First-principles data

K3RbSnGeAs4 in P1 | r2SCAN | theoretical band gap: 1.25 eV
cubic Ir1 Mg1 Sc1 Si1 in F-43m | PET-OMat-S (machine-learned potential) | longitudinal sound speed in the polycrystalline material: 4.999 km s⁻¹ | transverse acoustic velocity vT in polycrystalline form: 2.382 km s⁻¹ | Debye temperature derived from elastic moduli: 319.0 K
orthorhombic S1 Se2 Sr3 in Immm | TM (remark: doubtful) | effective mass of electrons: 0.40 m₀
orthorhombic As2 Bi1 La3 in Immm | MS1 | mean atomic volume: 31.7 Å^3/atom
tetragonal O2 S1 Sc1 Y1 in P4mm | r2SCAN | mass density: 3.845 g/cm3 | average nearest-neighbor distance ⟨dNN⟩: 2.188 angstrom | lattice constant a: 3.827 angstrom | length of lattice vector c: 5.837 angstrom | mean distance between the scandium site and the 4 closest atoms: 2.051 angstrom
tetragonal Ag2 Ge1 Mg1 Se4 in I-42m, fixed MgAg2SnSe4 cell | PBEsol | lowest zone-center optical phonon frequency (negative if imaginary): 37.80 1/cm
hexagonal Ge2 V1 in P6222 | AM05 | density of states within about 0.4 eV of the Fermi energy: 0.526 states/eV per atom
D022 NbNi3, +0.5% uniaxial deformation along [110] | r2SCAN | mean atomic volume: 12.1 Å^3/atom; vs experiment: unstrained NbNi3 (I4/mmm): volume = 12.14 Å³/atom (diffraction)
cubic Ba3 In1 O1 in Pm-3m, ε_biax = +3% in the (001) plane, all other strains zero | rSCAN | density of states within about 0.2 eV of the Fermi energy: 0.971 states/eV per atom
hexagonal B1 Ga1 Ta2 in P63/mmc | PBEsol (remark: without LO-TO splitting) | highest optical phonon frequency at Γ: 707 1/cm
orthorhombic Au4 Ba2 Ga1 In2 Zn1 in C222 | HSE06 | formation energy from the elements: -0.53 eV per atom
VPd2Pt in P4/mmm, -2.4% biaxial strain in the (100) plane, other dimensions held | PBEsol+DMFT | largest persistent d-electron local moment in the paramagnet: 1.341 μB | largest instantaneous d-shell moment m_inst: 2.225 μB | mass enhancement m*/m: 2.139
SbAsSe3 in C2/m | r2SCAN+D3(BJ) | effective mass of electrons: 0.18 m₀
stibnite Sb2S3 in Pnma, -1% uniaxial strain along [001] | rVV10 (remark: without LO-TO splitting) | highest optical phonon frequency at Γ: 312 1/cm
orthorhombic Cd3 Cu1 in Pmm2 | SOGGA | theoretical band gap: 0.00 eV
SnAg4In3 in P-6m2 | r2SCAN (remark: doubtful) | density of states within about 0.2 eV of the Fermi energy: 0.426 states/eV per atom
trigonal Hf2 Se3 Te1 in P3m1, -0.75% uniaxial deformation along [1-100] | r2SCAN+D3(BJ) | density of states within about 0.2 eV of the Fermi energy: 0.144 states/eV per atom | strain energy per atom: 0.483 meV per atom | uniaxial stress (tension positive): -0.797 GPa
monoclinic Cl4 Se1 Te3 Zr2 in Cm, +4.5% shear, axes [100] and [010] | r2SCAN0 | theoretical band gap: 2.31 eV
cubic Ar in Pm-3n, at p = 6 GPa | rVV10 | theoretical smallest direct gap: 8.487 eV; vs experiment: Ar (fcc, Fm-3m) at ambient pressure: band gap = 14.2 eV
trigonal Br2 Hg1 in P3m1 | HSE06 | theoretical band gap: 2.39 eV; vs experiment: Br2 Hg1 (Cmc21): band gap = 3.3 eV
rhombohedral S1 Se2 Te1 Zn4 in R3m | r2SCAN | mean atomic volume: 23.3 Å^3/atom
rhombohedral Bi1 Li2 Nb1 O6 in R-3 | r2SCAN | theoretical smallest direct gap: 2.189 eV
ZrSiO4 in P63mc | r2SCAN | mean atomic volume: 23.4 Å^3/atom; vs experiment: ZrSiO4 (I41/amd): volume = 10.99 Å³/atom (diffraction)
tetragonal Hf2 In1 Nb1 in P4/mmm | r2SCAN | density of states within about 0.2 eV of the Fermi energy: 0.884 states/eV per atom | directionally averaged bare plasma frequency: 4.569 eV | in-plane Drude plasma frequency: 5.109 eV | product of resistivity and electron mean free path, averaged over directions: 11.08 10⁻¹⁶ Ω m² | ρ0λ within the basal plane: 9.007 10⁻¹⁶ Ω m²
orthorhombic Hg1 Mg1 Se2 in Pmn21 | HISS | mean atomic volume: 25.4 Å^3/atom
orthorhombic C1 Si1 W2 in Pmc21 | HSE06 | density of states within about 0.2 eV of the Fermi energy: 0.271 states/eV per atom
tetragonal C1 Ni2 in I4/mcm, at p = 8 GPa | r2SCAN | density of states within about 0.2 eV of the Fermi energy: 0.325 states/eV per atom
rhombohedral Hf3 S2 Se1 Te3 in R3, -3% isotropic strain within the (0001) plane | rVV10 | density of states within about 0.2 eV of the Fermi energy: 0.311 states/eV per atom | strain energy per atom: 17.57 meV per atom | mean in-plane stress σ∥ (positive = tensile): -3.509 GPa
monoclinic Ag2 B2 Se3 Te1 in C2 | SevenNet-l3i5 (machine-learned potential) (remark: doubtful: the cell and its end members may not have kept one structure) | alloy formation enthalpy from the I-42d parent compounds AgBSe2 and AgBTe2: 3.766 meV per atom
rhombohedral Ag2 As3 Cu1 Sr3 in R32, ε_biax = -3% in the (10-10) plane, all other strains zero | PET-OMAD-S (machine-learned potential) | lowest zone-center optical phonon frequency (negative if imaginary): 61.53 1/cm
monoclinic Ag4 Sc1 Y1 in C2/m, +1.5% isotropic strain within the (010) plane | r2SCAN | lowest zone-center optical phonon frequency (negative if imaginary): 74.37 1/cm
ZnHfO3 in R3c | MACE-MPA-0+D3(BJ) (machine-learned potential) | lowest zone-center optical phonon frequency (negative if imaginary): 41.11 1/cm